{"formula": "Tc4ZrMg", "sg": "F-43m", "xc": "r2SCAN", "atomic volume [Å^3/atom]": 16.6}
{"formula": "TlLi6Si", "sg": "P4/mmm", "xc": "r2SCAN", "theoretical density [g/cc]": 3.48, "energy above the convex hull of competing phases [meV/atom]": 28, "cohesive energy [eV per atom]": 2.27, "electronic density of states at the Fermi level N(E_F) [per eV per atom]": 0.33}
{"formula": "skutterudite Ge3Ir2S3", "xc": "r2SCAN", "magnetic moment [μB/atom]": 0.00}
{"formula": "In4CsSbAs", "sg": "I-4m2", "xc": "r2SCAN", "formation enthalpy [eV per atom]": -0.27}
{"formula": "dysprosium orthogallate", "sg": "P63cm", "xc": "HSE06", "remark": "4f levels left out", "theoretical lowest direct bandgap [eV]": 4.75}
{"formula": "antiperovskite TlTi3C", "xc": "r2SCAN", "magnetic moment [μB/atom]": 0.00}
{"formula": "SrAl7P", "sg": "I4mm", "xc": "r2SCAN", "theoretical density [g/cc]": 3.06, "energy above the convex hull of competing phases [meV/atom]": 172, "cohesive energy [eV per atom]": 3.53, "electronic density of states at the Fermi level N(E_F) [per eV per atom]": 0.41}
{"formula": "SnZr2O5", "sg": "P21/c", "xc": "r2SCAN", "atomic volume [Å^3/atom]": 13.4}
{"formula": "Cs2PtF6", "sg": "P-3m1", "xc": "r2SCAN", "remark": "without LO-TO splitting", "maximum zone-center phonon frequency (no LO-TO splitting) [cm^-1]": 578, "experimental value": "highest zone-centre phonon 590.7 cm⁻¹ (low-temperature Raman)"}
{"formula": "Ge2SeBr2", "sg": "R-3m", "xc": "r2SCAN+rVV10", "theoretical E_gap [eV]": 1.20}
{"formula": "GaInHgSe2", "sg": "Pmn21", "xc": "r2SCAN+rVV10", "theoretical density [g/cc]": 6.39, "energy above the convex hull of competing phases [meV/atom]": 59, "cohesive energy [eV per atom]": 2.84}
{"formula": "BiRbSe2", "sg": "R-3m", "xc": "r2SCAN+rVV10", "remark": "without LO-TO splitting", "maximum zone-center phonon frequency (no LO-TO splitting) [cm^-1]": 160}
{"formula": "SnFe3", "sg": "Pm-3m", "xc": "r2SCAN", "formation enthalpy [eV per atom]": 0.09}
{"formula": "Ga6S7", "sg": "P-3m1", "xc": "r2SCAN", "ε_∞": 5.66, "frequency of the lowest Γ-point optical mode [cm^-1]": 7, "frequency of the highest optical mode at the Γ point (LO–TO splitting included) [cm^-1]": 452}
{"formula": "Ir2In3CuS8", "sg": "Imm2", "xc": "r2SCAN", "theoretical density [g/cc]": 6.21, "energy above the convex hull of competing phases [meV/atom]": 18, "cohesive energy [eV per atom]": 4.12}
{"formula": "lutetium tritelluride", "sg": "Cmcm", "xc": "r2SCAN+rVV10", "theoretical density [g/cc]": 7.96, "energy above the convex hull of competing phases [meV/atom]": 30, "cohesive energy [eV per atom]": 3.96, "electronic density of states at the Fermi level N(E_F) [per eV per atom]": 0.20}
{"formula": "GeICl", "sg": "P63mc", "xc": "r2SCAN+rVV10", "atomic volume [Å^3/atom]": 30.1}
{"formula": "BiMg2InO6", "sg": "R3", "xc": "a calculation of effective masses (r2SCAN on HSE06's structure, without spin-orbit coupling)", "hole effective mass in the lightest direction [mₑ]": 3.53, "largest principal effective mass of holes [mₑ]": 3.76, "energy separation between the highest and second-highest valence bands at the VBM k-point [eV]": 0.20, "minimum energy separation to the next conduction band for states near the CBM [eV]": 4.11, "minimum splitting between the top two valence bands near the VBM [eV]": 0.00}
{"formula": "Be3Ir", "sg": "Immm", "xc": "r2SCAN", "minimum plasma energy ħω_p over all directions [eV]": 3.59, "ω_p (maximum over directions) [eV]": 7.47, "RMS Fermi velocity v_F,rms [10⁵ m/s]": 9.82, "resistivity–MFP product [10⁻¹⁶ Ω m²]": 17.6, "ρ_0λ along the optimal transport axis [10⁻¹⁶ Ω m²]": 9.4, "ρλ along the worst axis [10⁻¹⁶ Ω m²]": 34.1}
{"formula": "SnPtBa", "sg": "P-6m2", "xc": "PBEsol", "atomic volume [Å^3/atom]": 28.6}
{"formula": "nickel diphosphide", "sg": "R-3", "xc": "r2SCAN", "remark": "without LO-TO splitting", "maximum zone-center phonon frequency (no LO-TO splitting) [cm^-1]": 447}
{"formula": "Li2NaBr3", "sg": "Cc", "xc": "HSE06", "theoretical lowest direct bandgap [eV]": 5.52}
{"formula": "Bi4PdCaNa2", "sg": "P4/nmm", "xc": "r2SCAN+rVV10", "spin polarization of the current (negative for minority spin) [%]": 0.0, "RMS Fermi velocity v_F,rms [10⁵ m/s]": 10.16, "minimum plasma energy ħω_p over all directions [eV]": 2.08, "resistivity–MFP product [10⁻¹⁶ Ω m²]": 15.0, "ρ_0λ along the optimal transport axis [10⁻¹⁶ Ω m²]": 10.7, "ρλ along the worst axis [10⁻¹⁶ Ω m²]": 72.8}
{"formula": "Ca2Cs3H4F3", "sg": "I4/mmm", "xc": "r2SCAN+rVV10", "formation enthalpy [eV per atom]": -1.84}